When orthorhombic CoNi3Si8 (Cmmm, #65) (-0.8% uniaxial strain along [010]) is calculated with GFN1-xTB (tight binding), the volume per atom is 15 Å³ per atom.
We ran PBE+D3(BJ) on kochkarite (PbBi4Te7) (P-3m1, #164) (-1.5% biaxial strain in the (0001) plane) and found that its unit cell dimension a is 4.343 Å, its unit-cell parameter c is 24.20 Å, its mass density is 8.134 g/cm³, its average nearest-neighbor distance is 3.104 Å, its distance from bismuth to the closest atom in its first coordination shell is 3.053 Å and its longest Bi–neighbour distance in the first coordination sphere is 3.231 Å. As measured, unstrained PbBi4Te7 (kochkarite, P-3m1) has a density of 7.94 g/cm³ (measured specific gravity, natural mineral). As measured, unstrained PbBi4Te7 (GeSb4Te7 type, trigonal, P-3m1) has a = 4.44 Å (cell with tripled c axis).
When trigonal B2NP (P-3m1, #164) is calculated with DFT-LDA, the average DOS within approximately ±0.2 eV of the Fermi level is 0.276 states/eV per atom and the ⟨v_F⟩ is 9.923 10⁵ m/s.
When a nanosheet of AlPN2 (-0.8% biaxial strain in its plane) is calculated with hybrid DFT (HSE06), the theoretical band gap E_g is 2.9 eV.
We ran DFT (PBEsol) on a nanosheet of GeSe (+1.6% biaxial strain in its plane) and found that its conduction band minimum below the vacuum level is 3.5 eV.
We ran DFT (PBEsol) on cubic YHg (Pm-3m, #221) and found that its average DOS within approximately ±0.2 eV of the Fermi level is 1.173 states/eV per atom and its ⟨v_F⟩ is 3.191 10⁵ m/s.
When SiO2 (Ima2) (+0.5% biaxial strain in the (001) plane) is calculated with revPBE+D3 (remark: doubtful: it relaxed to a cell whose proportions differ from the given one's by over 8%), the theoretical minimum direct energy gap is 6.507 eV. When unstrained SiO2 (P42/mnm) is measured, the optical gap is 8.75 eV (single crystal, 290 K, optical absorption threshold).
We ran DFT (r2SCAN) on monoclinic AlInN2 (Cm, #8) (+1.5% biaxial strain in the (001) plane) and found that its volume per atom is 13 Å³ per atom.
When trigonal GaAlN2 (P3m1, #156) (P3m1 order with 17% unlike pairs) is calculated with MACE-MPA-0 (machine-learned potential), the relative energy taking the P3m1 atomic ordering with 33% unlike-species pairs as zero is -1.485 meV per atom.
When hexagonal Mo2RuN3 (P-6m2, #187) is calculated with PET-OMat-S (machine-learned potential), the frequency of the lowest Γ-point optical mode (negative values denote imaginary frequencies) is -195.2 cm⁻¹.
When orthorhombic BaSrZr2O6 (Amm2, #38) (+0.5% biaxial strain in the (001) plane) is calculated with DFT (PBEsol), the longest Zr–neighbour distance in the first coordination sphere is 2.117 Å and the strain perpendicular to the (001) plane is -0.382 %.
We ran DFT (PBEsol) on 3C-SiC (F-43m, #216) (+4.5% biaxial strain in the (001) plane) and found that its E(ε) − E(0) is 51.11 meV per atom and its direction-averaged in-plane stress σ_ip (positive for tension) is 16.66 GPa.
When tetragonal Ta2Cu (P4/mmm, #123) is calculated with PET-OMat-S (machine-learned potential), the volume per atom is 18 Å³ per atom.
When monoclinic TaVF (Cm, #8) is calculated with DFT (r2SCAN), the average DOS within approximately ±0.2 eV of the Fermi level is 0.437 states/eV per atom and the ⟨v_F⟩ is 4.298 10⁵ m/s.
We ran PET-MAD-S 1.6 (machine-learned potential) on orthorhombic TiPtSi (Pnma, #62) (+2% biaxial strain in the (010) plane, other dimensions held) and found that its frequency of the lowest Γ-point optical mode (negative values denote imaginary frequencies) is 66.05 cm⁻¹.
We ran DFT (PBEsol) on CoMo (Pm-3m) (on the lattice of WMo) and found that its average nearest-neighbor distance is 2.719 Å and its average of the 8 shortest interatomic distances from the Co site is 2.719 Å.
We ran PBE0 on α-V2O5 (Pmmn, #59) and found that its theoretical minimum direct energy gap is 4.333 eV. In the lab, it shows a smallest direct gap of 2.3 eV (powder, diffuse reflectance).
When a nanosheet of SnMgO2 is calculated with HSE06@PBE, the theoretical minimum direct energy gap is 3.987 eV.
When rhombohedral In5B2P4As3 (R3m, #160) is calculated with DFT (PBE), the volume per atom is 23 Å³ per atom.
When hexagonal HfWN2 (P-6m2, #187) is calculated with optB88-vdW, the volume per atom is 11 Å³ per atom.
When a nanosheet of NbSnSe2Te2 (+4.8% biaxial strain in its plane) is calculated with DFT (PBE) (remark: doubtful), the workfunction is 5.1 eV.
We ran optB86b-vdW on a nanosheet of Sn3PbO4 (+1.6% uniaxial strain in its plane, at right angles to a shortest lattice vector) (remark: doubtful) and found that its conduction band minimum below the vacuum level is 3.0 eV.
When WMoSe2Te2 (Pm) is calculated with PBE+D3(BJ), the distance from molybdenum to the closest atom in its first coordination shell is 2.516 Å and the longest Mo–neighbour distance in the first coordination sphere is 2.840 Å.
We ran SCC-DFTB (tight binding) on cubic Si (Ia-3, #206) (remark: without LO-TO splitting) and found that its highest phonon wavenumber at q = 0 (without LO–TO splitting) is 468 cm⁻¹. When Si (Fd-3m) is measured, the highest zone-centre phonon is 523 cm⁻¹ (298 K, Raman scattering).